How well do first-principles methods describe Ag3Sn (Pmmn)?

Density
- calculated, DFT (PBEsol): 10.12 g/cm³
- calculated, DFT (LDA): 10.46 g/cm³
- expt.: 9.83 g/cm³ (aged filings)
- expt.: 9.93 g/cm³ (Cu3Ti type (oP8))

Band gap
- calculated, revPBE: 0.00 eV
- calculated, PW91: 0.00 eV
- calculated, r2SCAN+D3(BJ): 0.00 eV
- calculated, DFT (LDA): 0.00 eV
- expt.: 0 eV (a metal, no gap)

Volume
- calculated, DFT (LDA): 17.51 Å³/atom
- calculated, DFT (PBE): 19.38 Å³/atom
- calculated, DFT (PBEsol): 18.14 Å³/atom
- calculated, PET-OMAD-S (machine-learned potential): 18.1 Å³/atom
- calculated, PET-OMat-S (machine-learned potential): 19.46 Å³/atom
- calculated, PW91: 19.56 Å³/atom
- expt.: 18.49 Å³/atom (diffraction)

Formation energy
- calculated, DFT (PBEsol): -0.052 eV/atom
- calculated, DFT (LDA): -0.038 eV/atom
- calculated, PET-OMAD-S (machine-learned potential): -0.047 eV/atom
- calculated, DFT (PBE): -0.03 eV/atom
- expt.: -18.8 kJ/mol, or -0.0486 eV per atom (formation enthalpy, extrapolated from measurements at 327 to 427 K, at 298 K, by electromotive force measurements)
- expt.: -18.76 kJ/mol, or -0.04862 eV/atom (formation enthalpy, 298.15 K, solid-state EMF at 327-427 K)
- expt.: -16.7 kJ/mol, or -0.0433 eV/atom (formation enthalpy, ε, 298 K, nominal composition Ag0.744Sn0.256, tin solution calorimetry)

Young's modulus
- calculated, DFT (LDA): 86 GPa
- expt.: 75 GPa (nanoindentation)
- expt.: 99 GPa (296 K)